We ran HSE06 on Ba2IrTaSe6 [#148] and found that its computed electronic band gap is 0.4 eV.
When K2SnGeF6 [R3] is calculated with HSE06, the computed electronic band gap is 4.8 eV.
When AcCuCl4 [#88] is calculated with HSE06, the computed electronic band gap is 4.5 eV.
When Sr(N3)2 [I422] is calculated with an optimally tuned hybrid with spin-orbit coupling, the computed electronic band gap is 7.0 eV.
When HfMnCo2 [#225] is calculated with r²SCAN, the computed electronic band gap is 0.0 eV.
When α-GeSe [#62] is calculated with HSE06, the computed electronic band gap is 0.4 eV. As measured, it has a band gap of 1.13 eV (single crystal, room-temperature absorption).
We ran HSE06 on Mg5SnTe3 [#160] and found that its computed electronic band gap is 1.2 eV.
When VPtAl [#216] is calculated with HSE06, the computed electronic band gap is 0.8 eV.